Simulation summary

r2SCAN predicts that KMgCuSe₂ (space group No. 13) (pressurized to 2 GPa) has a unit-cell edge length a of 7.590 Å, a lattice parameter b of 5.640 Å, a lattice parameter c of 6.169 Å, a calculated density of 3.923 g/cc, a mean nearest-neighbour distance of 2.531 Å and a shortest Mg nearest-neighbour distance of 2.576 Å.

r2SCAN predicts that ZnO has a unit-cell edge length a of 3.243 Å, a lattice parameter c of 5.219 Å, a calculated density of 5.685 g/cc, a mean nearest-neighbour distance of 1.975 Å and a mean nearest-neighbour (NN) distance of zinc for a coordination number of 4 of 1.977 Å. In experiments on it, a = 3.249, c = 5.207 Å (wurtzite, 300 K) and the density is 5.606 g/cm³ (zincite).

r2SCAN gives In2AlN3 (space group P-3m1) (+2.4% biaxial strain in the (0001) plane) a unit-cell edge length a of 3.226 Å, a lattice parameter c of 7.729 Å, a calculated density of 7.119 g/cc, a mean nearest-neighbour distance of 2.234 Å, a shortest N nearest-neighbour distance of 2.160 Å and a distance from nitrogen to the furthest atom in its first coordination sphere of 2.335 Å.

HSE06 predicts that Fr3CsPt2H4 (space group Amm2) (+3% biaxial strain in the (100) plane) has a unit-cell edge length a of 6.342 Å, a lattice parameter b of 6.613 Å, a lattice parameter c of 14.09 Å, a calculated density of 6.722 g/cc, a mean nearest-neighbour distance of 2.273 Å and a shortest Fr nearest-neighbour distance of 3.176 Å.

r2SCAN gives RaSnF₆ (space group No. 148) (pressurized to 3 GPa) a unit-cell edge length a of 7.376 Å, a lattice parameter c of 7.396 Å, a calculated density of 6.557 g/cc, a mean nearest-neighbour distance of 2.075 Å, a shortest Ra nearest-neighbour distance of 2.810 Å and a distance from radium to the furthest atom in its first coordination sphere of 2.931 Å.

r2SCAN gives BaSr₃Co₂Pd₂N₂ (space group No. 69) a unit-cell edge length a of 6.976 Å, a lattice parameter b of 10.80 Å, a lattice parameter c of 11.06 Å, a calculated density of 6.045 g/cc, a mean nearest-neighbour distance of 2.435 Å and a shortest Ba nearest-neighbour distance of 2.828 Å.

r2SCAN gives Ca₂Zn₃ (space group No. 71) a unit-cell edge length a of 4.438 Å, a lattice parameter b of 5.319 Å, a lattice parameter c of 9.490 Å, a calculated density of 4.096 g/cc and a mean nearest-neighbour distance of 2.820 Å.

r2SCAN gives CsRb5Au2Br4 (space group C2/m) (-1% biaxial strain in the (001) plane) a unit-cell edge length a of 8.474 Å, a lattice parameter b of 14.76 Å, a lattice parameter c of 8.639 Å, a calculated density of 4.139 g/cc, a mean nearest-neighbour distance of 3.437 Å and a shortest Rb nearest-neighbour distance of 3.414 Å.

HSE06+D3 gives C₃S₂ (space group No. 64) (pressurized to 1 GPa) a unit-cell edge length a of 6.171 Å, a lattice parameter b of 5.132 Å, a lattice parameter c of 12.88 Å, a calculated density of 1.631 g/cc, a mean nearest-neighbour distance of 1.379 Å and a shortest S nearest-neighbour distance of 1.541 Å.

PBEsol gives Ag₃SiF₇ (space group No. 8) a unit-cell edge length a of 8.634 Å, a lattice parameter b of 7.079 Å, a lattice parameter c of 5.797 Å, a calculated density of 5.328 g/cc, a mean nearest-neighbour distance of 1.872 Å and a β angle of the conventional unit cell of 121.5 deg.

r2SCAN predicts that Hf₂TiZr₆Ag₃ (space group No. 65) (biaxially strained by -1.5% in the (001) plane) has a unit-cell edge length a of 4.387 Å, a lattice parameter b of 13.18 Å, a lattice parameter c of 8.591 Å, a calculated density of 8.529 g/cc, a mean nearest-neighbour distance of 3.049 Å and a shortest Ti nearest-neighbour distance of 3.079 Å.

r2SCAN predicts that MnP-type PdSi (biaxially strained by -3% in the (001) plane) has a unit-cell edge length a of 5.402 Å, a lattice parameter b of 3.351 Å, a lattice parameter c of 6.342 Å, a calculated density of 7.783 g/cc, a mean nearest-neighbour distance of 2.418 Å and a shortest Si nearest-neighbour distance of 2.418 Å. When PdSi (Pnma) is measured, a = 5.617, b = 3.391, c = 6.153 Å (diffraction, on the paper's own axes). When unstrained PdSi (MnP type, Pnma) is measured, the density is 7.62 g/cm³ (X-ray density).

PBEsol predicts that Pb₆SeTe₅ (space group No. 12) has a unit-cell edge length a of 7.821 Å, a lattice parameter b of 13.55 Å, a lattice parameter c of 7.828 Å, a calculated density of 8.324 g/cc, a mean nearest-neighbour distance of 3.139 Å and a β angle of the conventional unit cell of 109.5 deg.

r²SCAN+D3(BJ) predicts that V2MoS5Te (space group P3m1) has a unit-cell edge length a of 3.232 Å, a lattice parameter c of 18.59 Å, a calculated density of 4.795 g/cc and a mean nearest-neighbour distance of 2.406 Å.

r2SCAN gives Sn₄PbGeSi₂ (space group No. 8) a unit-cell edge length a of 14.55 Å, a lattice parameter b of 4.356 Å, a lattice parameter c of 7.673 Å, a calculated density of 5.620 g/cc, a mean nearest-neighbour distance of 2.598 Å and a β angle of the conventional unit cell of 99.91 deg.

rev-vdW-DF2 predicts that Te₂As₂S (space group No. 166) has a unit-cell edge length a of 3.925 Å, a lattice parameter c of 28.75 Å, a calculated density of 5.677 g/cc, a mean nearest-neighbour distance of 2.772 Å, a shortest As nearest-neighbour distance of 2.750 Å and a distance from arsenic to the furthest atom in its first coordination sphere of 2.806 Å.

HSE06 predicts that LiC₂O₂ (space group No. 12) (biaxially strained by +1% in the (010) plane) has a unit-cell edge length a of 7.394 Å, a lattice parameter b of 9.455 Å, a lattice parameter c of 3.382 Å, a calculated density of 1.827 g/cc, a mean nearest-neighbour distance of 1.389 Å and a shortest O nearest-neighbour distance of 1.243 Å. When LiC2O2 (C2/m) is measured, a = 7.107, b = 9.563, c = 3.297 Å (295 K, X-ray powder diffraction, on the paper's own axes).

r2SCAN predicts that cubic perovskite CsHgF₃ (biaxially strained by -1.2% in the (111) plane) has a unit-cell edge length a of 4.585 Å, a calculated density of 6.732 g/cc, a mean nearest-neighbour distance of 2.476 Å, a shortest Cs nearest-neighbour distance of 3.212 Å, a distance from cesium to the furthest atom in its first coordination sphere of 3.272 Å and an ε_⊥ (normal to the (111) plane) of 1.569 %. In the lab, unstrained CsHgF3 (Pm-3m) shows a = 4.57 Å.

r²SCAN+rVV10 predicts that Sn₂ZrS₃Se₃ (space group No. 156) (pressurized to 1 GPa) has a unit-cell edge length a of 3.724 Å, a lattice parameter c of 17.78 Å, a calculated density of 5.145 g/cc, a mean nearest-neighbour distance of 2.614 Å and a ⟨d⟩ from the Zr site to its 6 NNs of 2.625 Å.

r2SCAN predicts that In2Al2PSb3 (space group P-4m2) has a unit-cell edge length a of 4.382 Å, a lattice parameter c of 12.42 Å, a calculated density of 4.733 g/cc and a mean nearest-neighbour distance of 2.645 Å.

r2SCAN predicts that ordered In₀.₂₅Ga₀.₅Al₀.₂₅ (space group No. 166) has a unit-cell edge length a of 3.087 Å, a lattice parameter c of 28.59 Å, a calculated density of 5.939 g/cc and a mean nearest-neighbour distance of 2.858 Å.

r2SCAN predicts that Ag₂SiTe₃ (space group No. 8) has a unit-cell edge length a of 7.761 Å, a lattice parameter b of 13.09 Å, a lattice parameter c of 4.349 Å, a calculated density of 5.683 g/cc, a mean nearest-neighbour distance of 2.610 Å and a mean nearest-neighbour (NN) distance of silicon for a coordination number of 4 of 2.583 Å.

r2SCAN predicts that ordered MgS₀.₅Se₀.₅ (space group No. 122) (biaxially strained by -1% in the (001) plane) has a unit-cell edge length a of 5.740 Å, a lattice parameter c of 11.73 Å, a calculated density of 2.744 g/cc, a mean nearest-neighbour distance of 2.478 Å, a shortest Mg nearest-neighbour distance of 2.452 Å and a distance from magnesium to the furthest atom in its first coordination sphere of 2.557 Å.

r²SCAN+D3(BJ) gives AlTe (space group No. 160) (pressurized to 3 GPa) a unit-cell edge length a of 3.998 Å, a lattice parameter c of 24.71 Å, a calculated density of 4.503 g/cc, a mean nearest-neighbour distance of 2.577 Å, a shortest Al nearest-neighbour distance of 2.518 Å and a distance from aluminum to the furthest atom in its first coordination sphere of 2.637 Å.

r2SCAN gives BeZn₄S₅ (space group No. 119) a unit-cell edge length a of 3.726 Å, a lattice parameter c of 26.63 Å, a calculated density of 3.870 g/cc and a mean nearest-neighbour distance of 2.276 Å.

PBEsol gives CsVS2 (space group C2/c) (-3% uniaxial strain along [010]) a unit-cell edge length a of 7.412 Å, a lattice parameter b of 11.89 Å, a lattice parameter c of 5.542 Å, a calculated density of 3.621 g/cc, a mean nearest-neighbour distance of 2.544 Å and a shortest S nearest-neighbour distance of 2.221 Å.

HSE06 gives K₃OBr (space group No. 127) a unit-cell edge length a of 7.370 Å, a lattice parameter c of 5.253 Å, a calculated density of 2.481 g/cc and a mean nearest-neighbour distance of 2.799 Å.

r²SCAN+D3(BJ) predicts that orthorhombic CuGeO₃ (biaxially strained by +0.5% in the (001) plane) (remark: not the ground state) has a unit-cell edge length a of 8.291 Å, a lattice parameter b of 2.952 Å, a lattice parameter c of 4.819 Å, a calculated density of 5.187 g/cc, a mean nearest-neighbour distance of 1.789 Å and a shortest Cu nearest-neighbour distance of 1.935 Å. As measured, CuGeO3 (Pmma) has a = 8.5, b = 2.93, c = 4.8 Å (diffraction, on the paper's own axes). As measured, unstrained CuGeO3 (Pmma) has a density of 5.11 g/cm³.

r2SCAN gives Ba₃In₂O₆ (space group No. 139) (uniaxial strain ε = -1% along [110]) a unit-cell edge length a of 4.186 Å, a lattice parameter c of 21.72 Å, a calculated density of 6.437 g/cc, a mean nearest-neighbour distance of 2.252 Å, a shortest Ba nearest-neighbour distance of 2.571 Å and a distance from barium to the furthest atom in its first coordination sphere of 2.776 Å. Measurements on unstrained Ba3In2O6 (I4/mmm) find a = 4.192, c = 21.689 Å (diffraction).

HSE06 predicts that ordered In₀.₄Al₀.₆P (space group No. 119) has a unit-cell edge length a of 3.988 Å, a lattice parameter c of 28.24 Å, a calculated density of 3.442 g/cc, a mean nearest-neighbour distance of 2.428 Å, a shortest P nearest-neighbour distance of 2.384 Å and a distance from phosphorus to the furthest atom in its first coordination sphere of 2.530 Å.

HSE06 gives HgF2 (space group Pnma) (+2% uniaxial strain along [100]) a unit-cell edge length a of 6.000 Å, a lattice parameter b of 3.750 Å, a lattice parameter c of 7.346 Å, a calculated density of 9.590 g/cc, a mean nearest-neighbour distance of 2.306 Å and a shortest F nearest-neighbour distance of 2.293 Å.

r2SCAN gives K₄SeSO₆ (space group No. 156) a unit-cell edge length a of 6.047 Å, a lattice parameter c of 6.971 Å, a calculated density of 2.734 g/cc, a mean nearest-neighbour distance of 2.023 Å and a mean nearest-neighbour (NN) distance of potassium for a coordination number of 6 of 2.870 Å.